DFT results

* BaMgAu (space group P4/nmm), (101)-oriented surface, film 15.9 angstroms in thickness: r²SCAN surface energy 0.7 J/m2
* CeMn4Cu3O12 (space group Im-3): GGA-PBEsol density of states within about 0.4 eV of the Fermi level 0.597 states/eV per atom, spin polarisation near the Fermi level 2.35 %, largest spin moment on one atom 2.281 μB
* Co2Pt2NiAl (space group C2/m), (010)-oriented surface, film 7.4 angstroms in thickness: MS-B86bl work function 4.8 eV
* ordered W0.5Mo0.5STe (space group Pm): TM calculated band gap 0.6 eV
* W2MoCo3 (space group Pmm2), (110)-oriented surface, film 4.3 angstroms in thickness: r²SCAN density of states within about 0.2 eV of the Fermi level 1.006 states/eV per atom
* Mg2ZnO3, film, in (001) orientation,, t_film ≈ 13 Å, surface ∥ parent {100}_cubic, outermost Zn → Hg: HSE12s calculated band gap 0.2 eV
* Pt2ZnSi2 (space group C2/m): r²SCAN lattice constant a 5.479 Å, lattice constant b 6.837 Å, lattice constant c 4.507 Å, β of the conventional cell 108.0 °
* Ca2AlTaO6 (space group P21/c), (010)-oriented surface, film 8.1 angstroms in thickness: HSE calculated smallest direct gap 4.741 eV
* Ca6Pd5 (space group C2/m), Pd-site Pt (site 1 of 3), 1 out of 15: MACE-MPA-0 (machine-learned potential) substitution energy -0.6 eV
* NbGaF6 (space group P312), neutral O interstitial, 24-atom cell, from the pure elements: rev-vdW-DF2 (remark: doubtful: it includes the strain energy of another functional's geometry) defect formation energy -2.0 eV
* ScHf3N2 (space group P-3m1), neutral antisite Sc on the Hf sublattice, 36-atom cell, chemical potentials of the pure elements: r²SCAN defect formation energy 0.0 eV
* NbW6Mo5 (space group Immm), (001) surface, 6.7 Å film: r²SCAN surface energy 3.4 J/m2
* KNaLaNbO5 (space group P4/nmm), (100)-oriented surface, film 5.8 angstroms in thickness: HSE calculated smallest direct gap 4.148 eV
* Hf5Te4 (space group I4/m), Hf-site Pt (12-fold site), Pt doping level: 6.67%: r2SCAN-L density of states within about 0.4 eV of the Fermi level 0.578 states/eV per atom
* AuAg5 (space group P-62m), (10-10)-oriented surface, film 17.1 angstroms in thickness: GGA-PBEsol work function 4.3 eV
* V2MnCo9 (space group P4/mmm), neutral antisite Mn on the Co sublattice (site 1 of 4), 48-atom supercell: GGA-PBEsol (remark: doubtful) density of states within about 0.4 eV of the Fermi level 1.158 states/eV per atom, spin polarisation near the Fermi level 20.80 %, net spin moment of the cell 2.803 μB, largest spin moment on one atom 1.870 μB
* MoBiF6 (space group R-3), Bi-site Pb, 1 out of 4: GGA-PBEsol substitution energy -0.8 eV
* Sc4SnSe3 (space group Cmmm): BEEF-vdW density of states within about 0.4 eV of the Fermi level 0.501 states/eV per atom
* Sr2RhNi3Sb4 (space group C222), Pd substituting for Ni (4-fold site), 1 in 9: optB88-vdW density of states within about 0.4 eV of the Fermi level 0.616 states/eV per atom
* famatinite-type Cu3AsSe4, Cu-site Ir (site 2 of 2), 1 out of 12: r²SCAN lattice constant a 5.572 Å, lattice constant c 11.20 Å, mean distance from the doped site to its 4 nearest neighbours 2.353 Å, change in volume per atom 1.472 %
* CsCl-type PdIn, In-site Si, 1 out of 16: r²SCAN density of states within about 0.4 eV of the Fermi level 0.326 states/eV per atom
* ordered Ga0.4Al0.6P0.4Sb0.6 (space group R3m), neutral vacant P site (site 2 of 2), 40-atom supercell: HSE (remark: doubtful) net spin moment of the cell 0.500 μB, largest spin moment on one atom 0.070 μB
* ordered SnS1.2Se0.8 (space group C2/m), nanosheet, 2 monolayers: r2SCAN+D3(BJ) calculated band gap 1.3 eV; vs lab value: bulk SnS1.2Se0.8 (alloy, P-3m1): band gap 1.71 eV (300 K, piezoreflectance)
* Cs2RbK2CuSb2 (space group R-3m), neutral vacant Rb site, 32-atom supercell: GGA-PBEsol net spin moment of the cell 0.999 μB, largest spin moment on one atom 0.042 μB